Computed values

We ran rVV10 on C₁₅H₁₅N₃O₂ (space group P-1, triclinic) (3 GPa) and found that its lattice parameter along the a axis is 7.893 Å, its b is 7.978 Å, its c is 10.35 Å, its theoretical density is 1.618 g/cm3, its mean NN distance is 1.147 Å and its shortest H–X distance (X in the first shell) is 1.036 Å. When C15H15N3O2 (P-1) is measured, a = 8.237, b = 8.499, c = 11.211 Å (single crystal, 130 K, single-crystal diffraction, on the paper's own axes).
When SnPb₄Se₃Te₂ (space group R3m, rhombohedral) is calculated with r2SCAN meta-GGA, the lattice parameter along the a axis is 4.448 Å, the c is 54.46 Å, the theoretical density is 7.686 g/cm3, the mean NN distance is 3.122 Å, the shortest Sn–X distance (X in the first shell) is 3.042 Å and the longest center-to-vertex distance in the Sn coordination polyhedron is 3.063 Å.
When In₂Sc₃LuF₁₄ (space group Imm2, orthorhombic) is calculated with r2SCAN meta-GGA, the lattice parameter along the a axis is 6.649 Å, the b is 8.251 Å, the c is 10.85 Å, the theoretical density is 4.494 g/cm3 and the mean NN distance is 2.155 Å.
We ran HSE06 hybrid DFT on Pb₆S₂SeTe₃ (space group Pmmm, orthorhombic) (-0.75% (001) biaxial strain) and found that its lattice parameter along the a axis is 4.417 Å, its b is 6.276 Å, its c is 13.43 Å, its theoretical density is 7.890 g/cm3, its mean NN distance is 3.124 Å and its shortest Pb–X distance (X in the first shell) is 3.100 Å.